{"compound": "MgBe2N2", "space_group": "P-3m1, No. 164", "system": "(10-11) surface, film 9.1 angstroms in thickness", "method": "r2SCAN+D3(BJ)-ATM", "calculated bandgap energy [eV]": 3.2}
{"compound": "LaRhIn", "space_group": "P-62m, No. 189", "system": "(10-10) surface, film 19.6 angstroms in thickness", "method": "r²SCAN", "average DOS within approximately ±0.2 eV of the Fermi level [states/eV per atom]": 0.684}
{"compound": "Y2RhNiAl", "space_group": "Imm2", "system": "(100) surface, 6.2 Å film", "method": "mBEEF", "average DOS within approximately ±0.2 eV of the Fermi level [states/eV per atom]": 0.643}
{"compound": "SrCo2GeP", "space_group": "I4mm, No. 107", "method": "HSE", "average DOS within approximately ±0.4 eV of the Fermi level [states/eV per atom]": 0.291}
{"compound": "Rh3Pt12Cu", "space_group": "P4/mmm, No. 123", "method": "PET-OMat-S (machine-learned potential)", "isotropic shear modulus μ (Hill approximation) [GPa]": 68.08, "E_Hill [GPa]": 185.9, "C11 [GPa]": 295.2, "C12 [GPa]": 200.3, "C13 [GPa]": 197.8, "C33 [GPa]": 291.8}
{"compound": "TiB", "space_group": "Cmcm, No. 63", "method": "MACE-MPA-0 (machine-learned potential)", "cell volume per atom [Å3/atom]": 11, "lab value": "TiB (Pnma): volume 10.67 Å³/atom (diffraction)"}
{"compound": "NbMo2", "space_group": "Fd-3m, No. 227", "method": "r²SCAN", "density [g/cc]": 9.220, "mean nearest-neighbour distance [Å]": 2.778, "lattice constant a [Å]": 7.431, "mean interatomic distance between molybdenum and its 6 nearest neighbouring atoms [Å]": 2.627}
{"compound": "Rb2SrSnTe4", "space_group": "I-42m, No. 121", "system": "(0 0 1) surface, film 11.9 angstroms in thickness", "method": "SevenNet-0 (machine-learned potential)", "specific surface energy [J/m²]": 0.3}
{"compound": "Co5Se8", "space_group": "F-43m, No. 216", "method": "r2SCAN-L", "average DOS within approximately ±0.4 eV of the Fermi level [states/eV per atom]": 0.643}
{"compound": "Ga3Al2N2P3", "space_group": "Cm, No. 8", "system": "(0 1 0) surface, film 7.1 angstroms in thickness", "method": "GGA-PBEsol", "electron affinity (EA) [eV]": 3.9}
{"compound": "wolframite-type ZnWO4", "system": "As at the W position (As_{W}), 1 out of 4", "method": "r²SCAN", "total spin magnetic moment of the cell [Bohr magnetons]": 1, "highest spin moment of any atom [Bohr magnetons]": 0.252}
{"compound": "Ca6Mg5Al", "space_group": "Immm", "system": "(001) surface, 8.2 Å film", "method": "r²SCAN", "mean nearest-neighbour distance [Å]": 3.300, "film thickness (nucleus to nucleus) [Å]": 5.654, "minimum nearest-neighbour distance [Å]": 3.273}
{"compound": "Cd3HgTe4", "space_group": "P3m1", "system": "(11-20) surface, 9.2 Å film", "method": "HSE", "specific surface energy [J/m²]": 0.2}
{"compound": "Ti3Pd3Ge2Si", "space_group": "P-62m, No. 189", "method": "HSE12s", "calculated bandgap energy [eV]": 0.0}
{"compound": "Sr2AuAl7", "space_group": "P4mm, No. 99", "system": "Ni at the Al position (Ni_{Al}) (site 1 of 5), 1 out of 28", "method": "HSE", "remark": "doubtful: it includes the strain energy of another functional's geometry", "substitution energy [eV]": 0.0}
{"compound": "W2Ir3Zn", "space_group": "P4/mmm", "system": "neutral Ir vacancy (next to 4 Ir, 4 W and 4 Zn), 24-atom cell", "method": "optPBE-vdW", "average DOS within approximately ±0.4 eV of the Fermi level [states/eV per atom]": 0.522}
{"compound": "InGa3PSb3", "space_group": "P1, No. 1", "method": "HSE", "calculated bandgap energy [eV]": 0.0}
{"compound": "IrRh", "space_group": "Pmmn, No. 59", "system": "(1 1 0) surface, film 8.8 angstroms in thickness", "method": "HSE", "calculated bandgap energy [eV]": 0.0}
{"compound": "rock-salt PbTe", "space_group": "Fm-3m", "system": "Mn substituting for Pb, 1 in 16", "method": "r²SCAN", "lattice constant a [Å]": 6.498, "average distance from the impurity site to the 6 nearest atoms [Å]": 3.059, "lattice volume change on a per-atom basis [%]": -1.732}
{"compound": "Ag2SnSb", "space_group": "P21/m, No. 11", "system": "neutral Ag-on-Sn antisite (Ag_{Sn}), 32-site supercell, all Δμ = 0 relative to the elemental phases", "method": "LDA", "remark": "doubtful: it includes the strain energy of another functional's geometry", "formation energy [eV]": 0.5}
{"compound": "Ga4N3P", "space_group": "Pmn21, No. 31", "system": "neutral vacancy on the Ga sublattice (V_{Ga}) (site 3 of 3), 32-site supercell, all Δμ = 0 relative to the elemental phases", "method": "r2SCAN+rVV10", "remark": "doubtful: it includes the strain energy of another functional's geometry", "formation energy [eV]": 6.0}
{"compound": "CaRuO3", "system": "(001) slab, ~8 Å thick, outermost O replaced by Se", "method": "LDA", "magnetic moment [μ_B/atom]": 0.1}
{"compound": "AgIn3P2Te2", "space_group": "P-4m2, No. 115", "system": "Ge at the In position (Ge_{In}) (next to 2 P and 2 Te), 1 out of 12", "method": "HSE", "remark": "doubtful: it includes the strain energy of another functional's geometry", "substitution energy [eV]": 1.6}
{"compound": "In4AlP2Sb3", "space_group": "C2, No. 5", "system": "(1 0 0) surface, film 4.9 angstroms in thickness", "method": "r²SCAN", "ionization potential (IP) [eV]": 4.6}
{"compound": "Sc4Ga3Si", "space_group": "Pmm2, No. 25", "system": "Sb at the Si position (Sb_{Si}), 1 out of 4", "method": "r2SCAN+SOC", "remark": "doubtful: it includes the strain energy of another functional's geometry", "substitution energy [eV]": 0.0}
{"compound": "ScInAl", "space_group": "P-6m2, No. 187", "system": "(11-20) surface, film 13.9 angstroms in thickness", "method": "r²SCAN", "electron work function [eV]": 4.3}
{"compound": "Ga8P6AsSb", "space_group": "Amm2, No. 38", "system": "neutral vacancy on the Ga sublattice (V_{Ga}) (next to 3 P and 1 Sb), 32-site supercell, all Δμ = 0 relative to the elemental phases", "method": "r2SCAN+D3(BJ)", "remark": "doubtful: it includes the strain energy of another functional's geometry", "formation energy [eV]": 3.4}
{"compound": "FrKCl2", "space_group": "R-3m", "system": "(11-20) surface, 9.3 Å film", "method": "GGA-PBEsol", "ionization potential (IP) [eV]": 5.6}
{"compound": "VWAsP", "space_group": "Pmn21", "system": "(010) surface, 5.7 Å film", "method": "GGA-PBEsol", "specific surface energy [J/m²]": 2.3}
{"compound": "RbScCr2O8", "space_group": "C2/m, No. 12", "system": "neutral H interstitial defect (H_{i}), 48-atom supercell", "method": "HSE06+SOC", "remark": "doubtful", "calculated largest gap near EF [eV]": 2.388}
{"compound": "NiAg2CuO4", "space_group": "P2/m, No. 10", "system": "neutral vacancy on the Ni sublattice (V_{Ni}), 32-site supercell, all Δμ = 0 relative to the elemental phases", "method": "HSE", "remark": "doubtful: it includes the strain energy of another functional's geometry", "formation energy [eV]": 5.9}
{"compound": "PbSnSSe", "space_group": "P21/m", "method": "GGA-PBEsol", "isotropic shear modulus μ (Hill approximation) [GPa]": 31.03, "E_Hill [GPa]": 78.58, "ν_VRH": 0.266, "longitudinal wave speed cL in a polycrystal [km s⁻¹]": 3.732, "polycrystalline transverse sound velocity [km s⁻¹]": 2.106, "Debye temperature (elastic) [K]": 235.6}